First-principles data

caesium bismuth bromide perovskite
functional: r2SCAN+rVV10, averaged at 300 K
mean hole mass: 1.26 mₑ

V2ZnC (R-3m)
functional: r²SCAN
resistivity at 300 K: 39.3 μΩ cm

Ni2AlSi3 (C2221)
functional: r²SCAN
volume: 12.9 Å³ per atom

WO3 (Ima2)
functional: r2SCAN+U
volume: 13.6 Å³ per atom
experiment: WO3 (P21/c): volume 13.22 Å³/atom (diffraction)